How well do first-principles methods describe Ba3B2N4 (P212121)?

### Volume
| source | value | notes |
|---|---|---|
| PET-OMat-S (machine-learned potential) | 19.85 Å³/atom | calculated |
| r2SCAN | 19.37 Å³/atom | calculated |
| PET-MAD-S 1.6+D3(BJ) (machine-learned potential) | 19.05 Å³/atom | calculated |
| HSE06 | 19.27 Å³/atom | calculated |
| r2SCAN+rVV10 | 19.07 Å³/atom | calculated |
| PBEsol | 18.72 Å³/atom | calculated |
| experiment | 19.25 Å³/atom | diffraction |